[MACE-MPA-0 (machine-learned potential)] L12 NbRu3 (remark: without LO-TO splitting): highest optical phonon frequency at Γ = 158 cm^-1
[SevenNet-l3i5 (machine-learned potential)] K2ZnGeO4 in I-4, no. 82 (remark: without LO-TO splitting): highest optical phonon frequency at Γ = 718 cm^-1 [measured: K2ZnGeO4 (Pca21): highest zone-centre phonon = 801.5 cm⁻¹ (powder, Raman)]